compound  symmetry  system  lab value  theory  remark  calculated smallest direct gap [eV]
CdI2-type MgI2  P-3m1  sheet, 1 layer  -  HSE06@PBE  -  5.047
MoSeTe  R3m, no. 160  two-dimensional crystal, N = 2 layers  -  DFT-PBEsol  -  0.924
ordered Sn0.5Ge0.5Sb2Se4  C2/m, no. 12  two-dimensional crystal, N = 2 layers  -  r²SCAN+rVV10  -  0.393
t-Te(0001)  -  11.9 Å thick film  bulk Te (trigonal, P3121): band gap = 0.32 eV (quoted from earlier literature)  DFT (LDA)  doubtful  0.652
ZnS  P42/mnm  (001) surface, 3.8 Å film  bulk ZnS (β, F-43m): band gap = 3.6 eV (0 K)  DFT-PBE  -  3.539
phenacite-type Ge3N4(0001)  -  4.7 Å thick film  -  PBE0@PBE  -  2.104
zinc-blende CdSe(110)  -  13.2 Å thick film  bulk CdSe (sphalerite, F-43m): band gap = 1.7 eV (300 K, direct)  LAK  -  1.708
2H-WTe2  -  two-dimensional crystal, N = 2 layers  -  DFT-PBEsol  -  1.065